First-principles data

PtSeTe (No. 8) / r2SCAN meta-GGA / calculated band gap 0.00 eV
ScCu₂InO₄ (No. 164), neutral native scandium interstitial, pure-element reservoirs, 32-atom supercell / RPBE (remark: doubtful: it includes the strain energy of another functional's geometry) / formation energy -0.18 eV
Ga₃PAsSb (No. 156) / DFT (PBE) (remark: doubtful) / shear modulus (Hill average) 35.58 GPa / Young's modulus (Hill average) 88.39 GPa / elastic constant C11 106.7 GPa / elastic constant C12 35.26 GPa / elastic constant C13 26.67 GPa / elastic constant C33 123.8 GPa
Sn₂SiGeO₈ (No. 71) / r2SCAN meta-GGA / bulk modulus 243 GPa
LiSbTe₂ (No. 164), (101̄0) surface, slab thickness = 7.4 Å / r2SCAN meta-GGA / calculated smallest direct gap 1.164 eV
Ga2S3 (Imm2), (100) surface, 9.1 Å film / PW91 / ionization energy 6.03 eV
M'-YTaO4 (P2/c), H substituting for O (3-fold site), 1 in 16 / DFT (PBEsol) / lattice constant a 5.108 Å / lattice constant b 5.418 Å / lattice constant c 5.281 Å / mean distance from the doped site to its nearest neighbour 1.891 Å / change in volume per atom -0.326 %
TiMoWNiGe₈ (No. 6) / PET-OMat-S (machine-learned potential) / formation energy -0.09 eV per atom
Ga₅PAs₂Sb₂ (No. 160) / DFT-LDA (remark: doubtful: it includes the strain energy of another functional's geometry) / formation energy -0.22 eV per atom
α-platinum dioxide (No. 164), ultrathin sheet, layer number N = 1 / HSE03 / ionization energy 8.17 eV
Fe₂Ni₃ (No. 71), (001) surface, slab thickness = 6.3 Å / DFT-LDA / density of states within about 0.2 eV of the Fermi level 1.197 states/eV per atom / spin polarisation near the Fermi level -73.48 % / largest spin moment on one atom 2.688 μB
Fe2NiNO (I4mm), (110) surface, 4.0 Å film / DFT (PBE) / magnetic moment 1.15 μB per atom
GaP (P3m1), Te substituting for P, 1 in 18 / DFT-LDA (remark: doubtful: it includes the strain energy of another functional's geometry) / substitution energy 1.31 eV
SiO₂ (silica) (No. 141), (100) surface, slab thickness = 3.5 Å / r2SCAN meta-GGA / surface energy 1.05 J/m²; vs experimental value: SiO2 (amorphous, fused silica): mean surface energy 0.3 J/m² (approximate, solid-vapour)
Ga2InN3 (P-3m1) / DFT (PBEsol) / lattice constant a 3.084 Å / lattice constant c 7.589 Å
TaNb₂N₃ (No. 38), sulfur at the nitrogen position (next to 2 Nb and 4 Ta), dopant: S, 6.67% / DFT-LDA / density of states within about 0.4 eV of the Fermi level 0.098 states/eV per atom
LiSi₂N₃ (No. 36), antimony at the silicon position, on 1 of 12 sublattice sites / DFT (PBE) / lattice constant a 9.394 Å / lattice constant b 5.369 Å / lattice constant c 4.893 Å / mean distance from the doped site to its 4 nearest neighbours 2.082 Å / change in volume per atom 3.932 %
In₆P₅Sb (No. 1), tin at the phosphorus position (site 4 of 5), on 1 of 15 sublattice sites / DFT (PBEsol) / substitution energy 1.39 eV
TaMoC₂ (No. 187), neutral interstitial hydrogen atom, supercell size: 36 atoms / DFT (PBEsol) / density of states within about 0.4 eV of the Fermi level 0.465 states/eV per atom
Sn₂HfGeN₄ (No. 8) / DFT-LDA / density 7.652 g/cm³ / mean distance to the nearest neighbour 1.962 Å / mean distance from Ge to its 4 nearest neighbours 1.861 Å / mean distance from Hf to its 4 nearest neighbours 2.040 Å
Ga₆NP₂As₃ (No. 8) / r2SCAN meta-GGA / calculated gap between filled and empty levels 0.015 eV
Nb₂CN (No. 25), neutral niobium monovacancy (next to 4 C and 2 N), supercell size: 32 atoms / r2SCAN meta-GGA / density of states within about 0.4 eV of the Fermi level 0.435 states/eV per atom
TiNbRu₂ (No. 123), (110) surface, slab thickness = 4.3 Å / DFT (PBEsol) / surface energy 2.41 J/m²
SbPO₄ (antimony phosphate) (No. 11) / PBE+D3(BJ) / density 4.428 g/cm³ / mean distance to the nearest neighbour 1.629 Å / lattice constant a 4.725 Å / lattice constant b 6.846 Å / lattice constant c 5.051 Å / β of the conventional cell 95.92 °; vs experimental value: density 4.45 g/cm³ (X-ray density), a = 5.103, b = 6.772, c = 4.744 Å (monoclinic layered, 300 K, powder XRD, on the paper's own axes)
BC₂N (No. 17), neutral native nitrogen interstitial, (010)-oriented, in-plane biaxial strain of -0.8%, supercell size 64 atoms / DFT (PBE) / net spin moment of the cell 1 μB / largest spin moment on one atom 0.434 μB
Si₈Ge₃C₅ (No. 119) / MACE-MPA-0 (machine-learned potential) / volume 13.9 Å³ per atom
Cs₂TiBrCl₅ (No. 107) / optB88-vdW (remark: doubtful) / electron effective mass 2.74 electron masses
Be₂Ir₄GaAl (No. 166), neutral iridium monovacancy (next to 1 Al, 4 Be and 3 Ga), pure-element reservoirs, 32-atom supercell / r2SCAN meta-GGA / formation energy 2.07 eV
type-VIII clathrate silicon / HSE06@PBE / calculated widest gap near the Fermi level 1.964 eV / calculated gap between filled and empty levels 1.964 eV; vs experimental value: Si (adamantine, Fd-3m): band gap 1.12 eV (300 K)
wurtzite zinc sulfide, (112̄0) surface, slab thickness = 5.7 Å / HSE06@PBE / calculated band gap 3.98 eV; vs experimental value: bulk ZnS (2H, P63mc): band gap 3.91 eV (2 K, gap at Gamma)
In₃PAsBi (No. 5) / SevenNet-0 (machine-learned potential) / volume 31.7 Å³ per atom
monoclinic dicopper tin trisulfide, (010) surface, slab thickness = 11.6 Å / PBE+D3(BJ) (remark: doubtful: the cells may differ in a second way, such as a distortion that only some of them made, so their differences needn't come from the stated change) / work function 4.86 eV